Calculated properties

formula, symmetry, case, method, remark, result, expt.
AsAuClTl, P3m1, 2 GPa, DFT-LDA, -, mean atomic volume 26.7 Å3/atom, -
ordered Mg0.5Zn0.5O, R-3m, -, revPBE+D3(BJ), -, relative energy vs. the Pmn21 polymorph -48.67 meV per atom, -
ordered Hf0.5Ti0.5O2, I-4m2, biaxially strained by +2.4% in the (001) plane, HSEsol, -, calculated direct band gap 3.928 eV, -
L12 FePd3, Pm-3m, -, GGA-PBE, -, density of electronic states g(E) within roughly 0.2 eV on either side of the Fermi level 0.915 states/eV per atom; mean Fermi velocity ⟨vF⟩ 2.941 10⁵ m/s; spin polarization near the Fermi level -50.34 %; G_Hill 66.48 GPa; Hill-averaged Young's modulus 176.3 GPa; elastic constant C11 223.7 GPa, "C11 = 206 GPa (L12 ordered (Cu3Au type), 80 K)"
ZrSi3O8, R3m, at 0.5 GPa, GGA-PBE, -, calculated direct band gap 4.513 eV, -
ordered HgS0.5Se0.5, P-4m2, -, rev-vdW-DF2, without LO-TO splitting, highest optical phonon frequency at Γ 217 1/cm, -
InOBr, Pmmn, -, PBE+D3(BJ), -, lattice parameter a 3.661 Å; unit-cell edge length b 4.097 Å; c-axis lattice parameter 8.684 Å; theoretical density 5.372 g/cc; average distance from each atom to its closest neighbor 2.333 Å; minimum distance from In to its nearest neighbors 2.158 Å, "a = 3.611 Å (quoted from ICSD 24059, on the paper's own axes)"
Ge11Si, Cm, -, optB86b-vdW, doubtful: it includes the strain energy of another functional's geometry, E_f 0.02 eV atom⁻¹, -
HgPbSeTe, R3m, 1 GPa, r²SCAN, -, density of electronic states g(E) within roughly 0.2 eV on either side of the Fermi level 0.226 states/eV per atom; mean Fermi velocity ⟨vF⟩ 4.940 10⁵ m/s, -
ordered Cd0.5Zn0.5Te, P-4m2, -, PW91, -, orientationally averaged effective hole mass (harmonic average) 0.153 m0, -
B1 CV, -, -, GGA-PBE, -, B0 305 GPa, -
MoPtS4, P-3m1, -, GFN1-xTB (tight binding), doubtful: it relaxed to a cell whose proportions differ from the given one's by over 8%, elastic constant C33 85.16 GPa; elastic constant C44 0.43 GPa; Poisson's ratio (Hill) 0.416, -
MoS4Se2W2, P3m1, -1% [0001] uniaxial strain, GFN1-xTB (tight binding), -, orientationally averaged effective hole mass (harmonic average) 0.659 m0; strain energy 0.421 meV per atom; applied uniaxial stress (σ > 0 for tension) -0.790 GPa, -
YGaO3, R-3c, on the lattice of YAlO3, GGA-PBE, -, average distance from each atom to its closest neighbor 1.974 Å; average nearest-neighbor distance at the 6-coordinate Ga site 1.925 Å, -
C2CrTa, R-3m, antiferromagnetic order between adjacent (0001) planes, GGA-PBEsol, -, net spin moment 0.00 μ_B/atom, -
ordered GeTe0.5Se0.5, P4/mmm, -, rev-vdW-DF2, -, elastic constant C44 26.11 GPa; Poisson's ratio (Hill) 0.191; polycrystalline longitudinal elastic wave velocity vl 4.317 km/s; polycrystalline transverse sound velocity 2.668 km/s; Debye characteristic temperature from elastic data 300.7 K, -
GeMg2O6Sn, R3, biaxially strained by +1% in the (0001) plane, GGA-PBE, -, electron band mass 0.29 m0, -
O6Pb2SiTi, P4/mmm, 2.5 GPa, GGA-PBE, -, mean atomic volume 11.3 Å3/atom, -
Co7Fe3, Amm2, biaxially strained by -2% in the (001) plane, GGA-PBEsol, doubtful, net spin moment 1.63 μ_B/atom, -
CGa2S, P3m1, -, GGA-PBEsol, -, B0 90 GPa, -
MoS2, -, "free-standing 2D crystal, +1% in-plane uniaxial strain perpendicular to the shortest lattice vector", SCAN, -, electron affinity (EA) 4.49 eV, -
ordered Ga0.5Al0.5N, Pmc21, -1% [010] uniaxial strain, r²SCAN, -, orientationally averaged effective hole mass (harmonic average) 0.636 m0; strain energy 1.099 meV per atom; applied uniaxial stress (σ > 0 for tension) -3.226 GPa, -
TaNbAsP, Cm, -1.5% uniaxial strain along [010], PET-OMAD-S (machine-learned potential), -, mean atomic volume 16.3 Å3/atom, -
TaWRu, Amm2, -, r²SCAN, -, theoretical density 16.22 g/cc; average distance from each atom to its closest neighbor 2.681 Å; lattice parameter a 3.158 Å; unit-cell edge length b 4.428 Å; c-axis lattice parameter 13.64 Å; average nearest-neighbor distance at the 8-coordinate Ru site 2.765 Å, -